DFT results

At the PBE level, In2GaSb3 (Cmc21) shows an enthalpy of formation of -0.12 eV per atom.
Experimentally, VC (Fm-3m) has a volume of 9.14 Å³/atom (diffraction). At the SCAN level, rock salt VC shows a cell volume per atom of 8.9 Å3/atom.
As measured, unstrained MnAu2 (tetragonal, I4/mmm) has a saturation moment per atom of 1.13 μB (in a saturating field, field-induced ferromagnetic state, fields up to 300 kOe, pulsed-field magnetization). According to AM05, MnAu2 (I4/mmm) (+1.5% biaxial strain in the (001) plane) has a magnetic moment per atom of 1.32 μ_B/atom.
At the r²SCAN level, monoclinic Pt3NiGe2Si2 (Pm, monoclinic) (-4.5% biaxial strain parallel to (001)) shows a mean density of states in a window of roughly ±0.2 eV centred on EF of 0.314 states/eV per atom.
At the LDA level, rhombohedral InGa2AlSe6 (R3, rhombohedral) shows an enthalpy of formation of -0.52 eV per atom.
According to PET-MAD-S 1.6 (machine-learned potential), LiCdF3 (Pm-3m) has an enthalpy of formation of -2.57 eV per atom.
At the PW91 level, cubic perovskite SrHfO3 (remark: doubtful: it includes the strain energy of another functional's geometry) shows a relative energy E_rel (reference: I4/mcm structure) of 32.77 meV/atom.
According to PBEsol, Cd4ZnSe5 (I-4m2) has a cell volume per atom of 27.0 Å3/atom.
At the WC level, rhombohedral Al3AsSe3 (R3m, rhombohedral) (remark: doubtful) shows a mean density of states in a window of roughly ±0.2 eV centred on EF of 0.430 states/eV per atom.
At the PBE level, trigonal Sc2InGaN4 (P3m1, trigonal) (30% unlike-species pairs, P3m1 ordering) shows a crystallographic density Dx of 4.810 g cm⁻³, an average nearest-neighbor distance of 2.067 Å, an a-axis lattice constant of 3.480 Å and a length of lattice vector c of 21.76 Å.
At the rigid-ion Morse (force field) level, tetragonal Sr2TiSnO6 (I4/m, tetragonal) (uniaxial [100] strain of -0.8%) (remark: doubtful: this method may have relaxed the cell to another structure than the given one) shows a lowest Γ-point phonon frequency excluding acoustic modes (imaginary reported as negative) of 26.97 cm-1.
When FeO (R-3m) is measured, the volume is 10.07 Å³/atom (8 K, diffraction). At the PET-OMat-S (machine-learned potential) level, monoclinic FeO (C2/m, monoclinic) shows a cell volume per atom of 11.7 Å3/atom.
At the PBE level, orthorhombic BaSr2Ti3O9 (Cmmm, orthorhombic) (remark: doubtful: it includes the strain energy of another functional's geometry) shows an enthalpy of formation of -3.09 eV per atom.
At the r²SCAN level, Al4SnSiO10 (Amm2) shows a calculated band gap of 4.48 eV.
According to HSE06+D3(BJ), a 2D form of SnGeBi4Se8 has a calculated band gap of 0.25 eV.
According to r²SCAN, YIn2N3 (C2/c) (-4.5% biaxial strain in the (001) plane) has a cell volume per atom of 12.5 Å3/atom.